With r2SCAN+rVV10, we obtain for Bi2TiO5 in Cmc21 a formation energy of -2.12 eV per atom.

Calculations on CrNa2O4 in Cmcm, #63 with r2SCAN yield a theoretical band gap of 3.12 eV.

With RPA, on RPBE's structures, we obtain for the NbTaC2(10-14) surface in R-3m, #166 (sites: 2) an adsorption energy of CO in the RPA of -0.55 eV.

With G0W0 with spin-orbit coupling, we obtain for Al2GaN3 in Cm, #8 a theoretical band gap of 5.23 eV. In experiments on Al2GaN3 (alloy, P63mc), the band gap is 4.87 eV (film, optical transmittance and reflectance).

With HSE06, we obtain for BaO4 in C2/c, #15 a theoretical least direct gap of 0.27 eV.

With r2SCAN, we obtain for the Ag4CuLi3(101) surface in I4/mmm, #139 a work function of 3.30 eV.

Calculations on Ag(C4H6N2S)(NO3) in P21/c, #14 with r2SCAN+rVV10 yield a volume of 10.7 Å³ per atom.

With r2SCAN, we obtain for Cu2ZrSeS2 in C2/m a theoretical least direct gap of 0.95 eV.

Calculations on HgBaSe2 in Pmc21, #26 with DD-r2SCANH with spin-orbit coupling yield a theoretical band gap of 1.73 eV. Experimentally, it has a band gap of 1.56 eV (optical diffuse reflectance spectroscopy).

Calculations on Sn2MnO6 in P42/mnm, #136 with HSE06 yield a theoretical least direct gap of 2.98 eV.

Calculations on TiSi2O6 in C2 with r2SCAN yield a net magnetic moment of 0.00 μB per atom.

Calculations on PbPo in Fm-3m, #225 with HSE06 yield a theoretical band gap of 0.70 eV.

With r2SCAN+rVV10, we obtain for Ca3Ga3TaSi2O14 in P321 a net magnetic moment of 0.00 μB per atom.

Calculations on Ag3AsSe4 in Pmn21, #31 with DD-RSH-CAM with spin-orbit coupling yield a theoretical band gap of 1.08 eV.

Calculations on BiLa2Te in I41/amd, #141 with r2SCAN yield a volume of 35.6 Å³ per atom.

With r2SCAN+rVV10, we obtain for the C4S2F12(010) surface in P21/c, #14 a surface energy of 0.12 J/m².